Simulation summary

HSE06@PBE gives Al1 Ga1 O3 (R3m) ((11-20) biaxial strain, ε_∥ = +1.6%, ε_⊥ = 0) a calculated band gap of 4.42 eV. As measured, Al1 Ga1 O3 (alloy, R-3c) has a band gap of 6.45 eV (film, XPS energy-loss onset).
PBE+D4 predicts that C (Fd-3m) ((111) biaxial strain, ε = -1.5%) has a mean atomic volume of 5.5 Å3/atom. In experiments on unstrained C (Fd-3m), the volume is 5.67 Å³/atom (293 K, diffraction).
PBE0@PBE gives SnO2 (C2) (-1% biaxial strain in the (001) plane) a calculated band gap of 4.74 eV. In the lab, SnO2 (P42/mnm) shows a band gap of 3.5 eV (n-type electrode).
PBE predicts that MoWO6 (P4mm) (remark: doubtful: the gap is so narrow that the bands may be inverted) has a hole conductivity effective mass (directional harmonic mean) of 1.665 m_0.
PET-OMAD-S (machine-learned potential) predicts that La2 N1 P1 (R-3m) ((0001) biaxial strain, ε = +0.5%) has a strain energy of 0.429 meV/atom and an average in-plane stress (tensile positive) of 0.615 GPa.
PBEsol gives ordered SnS₁.₂₅Se₀.₇₅ (Cm) a min. Sn–1NN distance of 2.570 angstrom and a largest Sn–ligand distance in the first coordination shell of 2.701 angstrom.
rev-vdW-DF2 predicts that C1 Ge2 Pb1 (P3m1) (under an applied pressure of 1.5 GPa) has a lattice constant a of 3.232 angstrom, a lattice constant c of 8.493 angstrom, a mass per unit volume of 7.877 g/cm³, an average nearest-neighbor distance ⟨d_NN⟩ of 2.236 angstrom, a min. C–1NN distance of 1.953 angstrom and a largest C–ligand distance in the first coordination shell of 1.953 angstrom.
PBEsol gives Al1 Lu1 O6 Sc2 (P-6m2) (uniaxial strain ε = -1.5% along [0001]) a lattice constant a of 3.436 angstrom, a lattice constant c of 11.56 angstrom, a mass per unit volume of 5.451 g/cm³, an average nearest-neighbor distance ⟨d_NN⟩ of 2.002 angstrom, a min. Al–1NN distance of 1.787 angstrom and a largest Al–ligand distance in the first coordination shell of 1.984 angstrom.
GW (G0W0 from PBE) predicts that O4 Si1 Zr1 (P4/nbm) (strained +4.5% in shear between [100] and [001]) has a calculated direct band gap of 5.152 eV.
GW (G0W0 from PBE) predicts that C40 CrSi2 (P6222) (+1% uniaxial strain along [0001]) has a calculated band gap of 0.49 eV. Experiment gives unstrained CrSi2 (P6222) a band gap of 0.34 eV (300 K, bulk sample).
PBEsol gives Cu1 Ga1 Se2 (P3m1) a density of states within about 0.2 eV of the Fermi energy of 0.166 states/eV per atom and an average Fermi velocity of 2.480 10⁵ m/s.
PBE gives Ba1 Cd2 Sb2 (P-3m1) (lattice fixed to that of BaCd₂As₂) an average nearest-neighbor distance ⟨d_NN⟩ of 2.901 angstrom and a ⟨d_NN⟩ (Sb site, 4-fold coordination) of 2.828 angstrom.
PBE predicts that Ir1 Pt7 Si8 (Pm) ((100) biaxial strain, ε = -1.5%) has a mean atomic volume of 15.0 Å3/atom.
PBEsol gives ordered Si₁.₅Ge₀.₅C (P3m1) (under an applied pressure of 2 GPa) a lattice constant a of 3.189 angstrom, a lattice constant c of 8.728 angstrom, a mass per unit volume of 3.909 g/cm³ and an average nearest-neighbor distance ⟨d_NN⟩ of 1.970 angstrom.
PBEsol gives awaruite (Ni₃Fe) ((001) biaxial strain, ε = -1.2%) a density of states within about 0.2 eV of the Fermi energy of 0.749 states/eV per atom, an average Fermi velocity of 3.180 10⁵ m/s, a spin polarization around the Fermi energy of -59.79 %, a largest local magnetic moment (spin contribution) of 2.820 μ_B, a strain energy of 3.158 meV/atom and an average in-plane stress (tensile positive) of -3.883 GPa. When unstrained Ni3Fe (Cu3Au type, Pm-3m) is measured, the ordered moment is 2.97 μB (for Fe, ordered, neutron diffraction).
r2SCAN gives Au3 Pd1 Sn1 (P3m1) ((0001) biaxial strain, ε_∥ = -2.25%, ε_⊥ = 0) a density of states within about 0.2 eV of the Fermi energy of 0.399 states/eV per atom and an average in-plane stress (tensile positive) of -6.883 GPa.
PBE gives F3 Fe2 O1 (Pmn2₁) (remark: not the ground state; doubtful) a net spin moment of 1.50 μ_B/atom.
AM05 gives Fe1 H6 K2 Li1 (P4/mmm) a formation energy per atom of 0.03 eV atom⁻¹.
PET-OMAD-S+D3(BJ) (machine-learned potential) predicts that Al1 As2 Ga2 Sb1 (Cm) (uniaxial strain ε = -2.25% along [001]) has a mean atomic volume of 23.7 Å3/atom.
PBEsol gives LiIn (R-3m) a mean atomic volume of 20.7 Å3/atom. Measurements on LiIn (Fd-3m) find a volume of 19.53 Å³/atom (diffraction).
PBE predicts that O3 Sr1 Ti1 (Amm2) has a mean atomic volume of 12.3 Å3/atom. Experimentally, O3 Sr1 Ti1 (Pm-3m) has a volume of 11.85 Å³/atom (diffraction).
PBEsol predicts that Co1 Pd3 (P6₃/mmc) (under an applied pressure of 4 GPa) has a mass per unit volume of 11.64 g/cm³, an average nearest-neighbor distance ⟨d_NN⟩ of 2.634 angstrom and a shortest interatomic distance involving Pd of 2.628 angstrom.
PBE gives H4AsF (P63mc) an effective mass of electrons of 0.60 m_0.
MACE-MPA-0 (machine-learned potential) predicts that half-Heusler MgAgSb ((001) biaxial strain, ε = -1.2%) has a mean atomic volume of 23.6 Å3/atom. Measurements on unstrained MgAgSb (I-4c2) find a volume of 22.27 Å³/atom (diffraction).
PET-MAD-S 1.6 (machine-learned potential) gives Al1 C4 Si1 Zr6 (P-6m2) a frequency of the lowest Γ-point optical mode (negative values denote imaginary frequencies) of 57.11 cm^-1.
PBEsol gives Co4HfZrSi4 (C2/m) (-0.75% biaxial strain in the (100) plane) a calculated band gap of 0.00 eV.
optB88-vdW predicts that ordered Zr₀.₅Ti₀.₅O₂ (Cmmm) ((100) biaxial strain, ε = -2.4%) has a strain energy of 22.90 meV/atom and an average in-plane stress (tensile positive) of -13.61 GPa.
PBEsol predicts that ordered BaZr₀.₅Ti₀.₅O₃ (Fm-3m) ((001) biaxial strain, ε = -2%) (remark: without LO-TO splitting) has a highest phonon wavenumber at q = 0 (without LO–TO splitting) of 823 cm^-1.
PBEsol gives AgTa3O8 (Pmmn) a formation energy per atom of -2.51 eV atom⁻¹.
HSE06 predicts that a sheet of GeSb2SeTe3 (+1% uniaxial strain along a shortest lattice vector, other dimensions held) (remark: doubtful: the step to a band edge, which was taken from another method's bands, may not hold here) has a calculated band gap of 0.52 eV.
PBE predicts that Al6 As7 Ga1 (R3m) has a calculated band gap of 1.20 eV.
MACE-MPA-0 (machine-learned potential) gives Cr1 F5 Ga1 (Immm) a frequency of the lowest Γ-point optical mode (negative values denote imaginary frequencies) of -85.17 cm^-1.